DFT results

ScSbSe2Te [R3m]; PBE+D3(BJ); volume 26 Å^3/atom
fcc Ir [Fm3̄m]; LAK; C44 248.6 GPa [experiment: C44 = 256 GPa (single crystal, 300 K)]
orthorhombic Sc₄YN₅ [Immm]; LDA; volume 12 Å^3/atom
PbFCl-type LaOCl, under biaxial strain of +4.5% in the (100) plane; LAK; volume 21 Å^3/atom [experiment: unstrained LaOCl (P4/nmm): volume = 19.47 Å³/atom (293 K, diffraction)]
orthorhombic Bi₄O₄TeSe [Cmmm]; r²SCAN; formation energy per atom -1.0 eV atom⁻¹
monoclinic AlGa₃O₆ [Cm]; MACE-MPA-0 (machine-learned potential); frequency of the lowest Γ-point optical mode (negative values denote imaginary frequencies) 109.9 cm-1
monoclinic PtAgCu₄ [Pm]; PBE; volume 14 Å^3/atom
3R-MoSe2 [R3m], +1% biaxial strain in the (0001) plane; PBE+D3(BJ); frequency of the lowest Γ-point optical mode (negative values denote imaginary frequencies) 167.3 cm-1; one-third of the trace of the high-frequency dielectric tensor 14.88; directionally averaged long-wavelength refractive index 3.858 [experiment: unstrained MoSe2 (2H, P63/mmc): electronic permittivity = 17.1 (in the basal plane, infrared reflectivity), refractive index = 3.26 (at 400 nm, Kramers-Kronig reflectivity)]